Computed values

PET-MAD-S 1.6+D3(BJ) (machine-learned potential) run on Al2Ga4AsP5 [P1] finished: shear modulus (Hill average) = 47.68 GPa, Young's modulus (Hill average) = 119.4 GPa, highest zone-centre vibration of the computed cell = 437.7 cm⁻¹, energy of mixing from Ga6AsP5 and Al6AsP5 in the R3 structure = 1.535 meV/atom, Poisson's ratio (Hill average) = 0.252, Vickers hardness (empirical estimate) = 7.199 GPa
DFT (PBEsol) run on In2HfSiO7 [Cm] finished: shear modulus (Hill average) = 42.57 GPa, Young's modulus (Hill average) = 114.5 GPa, Poisson's ratio (Hill average) = 0.345, longitudinal speed of sound in a polycrystal = 5.420 km/s, transverse speed of sound in a polycrystal = 2.638 km/s
DFT (PBEsol) run on orthorhombic Cd₄SSe₂Te [Amm2, no. 38] finished: shear modulus (Hill average) = 15.55 GPa, Young's modulus (Hill average) = 42.36 GPa, Poisson's ratio (Hill average) = 0.362, longitudinal speed of sound in a polycrystal = 3.586 km/s, transverse speed of sound in a polycrystal = 1.668 km/s, elastic Debye temperature = 183.1 K
MACE-MPA-0 (machine-learned potential) run on Ti4Ag3AuZn8 [I4/mmm] finished: shear modulus (Hill average) = 42.22 GPa, Young's modulus (Hill average) = 111.6 GPa, highest zone-centre vibration of the computed cell = 209.3 cm⁻¹, Poisson's ratio (Hill average) = 0.322, longitudinal speed of sound in a polycrystal = 4.505 km/s, transverse speed of sound in a polycrystal = 2.309 km/s
MACE-MPA-0 (machine-learned potential) run on SrY2O4 [Fd-3m] finished: shear modulus (Hill average) = 40.37 GPa, Young's modulus (Hill average) = 107.3 GPa, elastic constant C11 = 138.9 GPa, elastic constant C12 = 88.25 GPa, elastic constant C44 = 55.19 GPa, Poisson's ratio (Hill average) = 0.330; vs experiment: SrY2O4 (Pnma): shear modulus 64 GPa (polycrystal, 99% dense, ultrasonic pulse-echo), Young's modulus 162 GPa (polycrystal, 298 K, 98.8% dense, ultrasonic pulse-echo)
PET-OMat-S (machine-learned potential) run on tetragonal Zr₂Ag₃ intermetallic [P4/nmm, no. 129] finished: shear modulus (Hill average) = 39.68 GPa, Young's modulus (Hill average) = 105.6 GPa, elastic constant C11 = 125.9 GPa, elastic constant C12 = 101.5 GPa, elastic constant C13 = 81.88 GPa, elastic constant C33 = 153.4 GPa
SevenNet-0 (machine-learned potential) run on orthorhombic Mg₂YAg intermetallic [Imm2, no. 44] finished: shear modulus (Hill average) = 12.24 GPa, Young's modulus (Hill average) = 33.84 GPa, elastic constant C11 = 68.72 GPa, elastic constant C12 = 30.53 GPa, elastic constant C13 = 44.14 GPa, elastic constant C33 = 56.51 GPa
PET-MAD-S 1.6 (machine-learned potential) run on monoclinic hafnium tantalum niobium carbide (Hf₃TaNb₂C₆) [C2/m, no. 12] finished: shear modulus (Hill average) = 172.2 GPa, Young's modulus (Hill average) = 420.3 GPa, Poisson's ratio (Hill average) = 0.221, longitudinal speed of sound in a polycrystal = 6.464 km/s, transverse speed of sound in a polycrystal = 3.869 km/s, elastic Debye temperature = 561.1 K
DFT (PBEsol) run on tetragonal ScPd₅Ag₂ intermetallic [I4/mmm, no. 139] finished: shear modulus (Hill average) = 59.47 GPa, Young's modulus (Hill average) = 158.9 GPa, elastic constant C11 = 211.6 GPa, elastic constant C12 = 125.7 GPa, elastic constant C13 = 143.1 GPa, elastic constant C33 = 205.9 GPa
EAM (force field) run on monoclinic Fe₂Pd₂Ni₅ intermetallic [C2/m, no. 12] finished: shear modulus (Hill average) = 52.14 GPa, Young's modulus (Hill average) = 139.9 GPa, highest zone-centre vibration of the computed cell = 261.1 cm⁻¹, Poisson's ratio (Hill average) = 0.342, longitudinal speed of sound in a polycrystal = 4.795 km/s, transverse speed of sound in a polycrystal = 2.349 km/s
MACE-MPA-0+D3(BJ) (machine-learned potential) run on monoclinic aluminum indium selenide (AlInSe₂) [Cm, no. 8] finished: shear modulus (Hill average) = 15.45 GPa, Young's modulus (Hill average) = 38.30 GPa, energy of mixing from InSe and AlSe in the R3m structure = 1.963 meV/atom, Poisson's ratio (Hill average) = 0.240
r2SCAN meta-GGA run on rutile TiO₂ [P4₂/mnm, no. 136] finished: shear modulus (Hill average) = 119.9 GPa, Young's modulus (Hill average) = 307.5 GPa, elastic constant C11 = 292.2 GPa, elastic constant C12 = 199.2 GPa, elastic constant C13 = 165.8 GPa, elastic constant C33 = 516.5 GPa; vs experiment: shear modulus 110 GPa (rutile, 298 K), Young's modulus 283 GPa (rutile, ceramic), C11 266 GPa (rutile, single crystal), C12 176 GPa (rutile, single crystal, 293 K), C13 147 GPa (rutile, single crystal), C33 484 GPa (single crystal, 300 K)
PET-MAD-S 1.6+D3(BJ) (machine-learned potential) run on monoclinic Ba₃Sr₃Au₄Zn₄As₈ [C2/m, no. 12] finished: shear modulus (Hill average) = 31.68 GPa, Young's modulus (Hill average) = 80.48 GPa, highest zone-centre vibration of the computed cell = 208.1 cm⁻¹, energy of mixing from Ba3Au2Zn2As4 and Sr3Au2Zn2As4 in the P-3m1 structure = 8.165 meV/atom, Poisson's ratio (Hill average) = 0.270, longitudinal speed of sound in a polycrystal = 3.761 km/s
MACE-MPA-0 (machine-learned potential) run on monoclinic Sc₄Te₄Se [C2/m, no. 12] finished: shear modulus (Hill average) = 32.24 GPa, Young's modulus (Hill average) = 78.16 GPa, Poisson's ratio (Hill average) = 0.212, longitudinal speed of sound in a polycrystal = 4.061 km/s, transverse speed of sound in a polycrystal = 2.455 km/s, elastic Debye temperature = 270.9 K
PET-OMat-S (machine-learned potential) run on tetragonal Nb₈Co intermetallic [I4/mmm, no. 139] finished: shear modulus (Hill average) = 33.09 GPa, Young's modulus (Hill average) = 93.48 GPa, elastic constant C11 = 256.0 GPa, elastic constant C12 = 132.9 GPa, elastic constant C13 = 143.9 GPa, elastic constant C33 = 247.5 GPa
PET-OMat-S (machine-learned potential) run on tetragonal yttrium nickel antimonide (YNi₄Sb₂) [P4₂/mnm, no. 136] finished: shear modulus (Hill average) = 41.67 GPa, Young's modulus (Hill average) = 112.2 GPa, elastic constant C11 = 145.5 GPa, elastic constant C12 = 103.9 GPa, elastic constant C13 = 104.3 GPa, elastic constant C33 = 193.4 GPa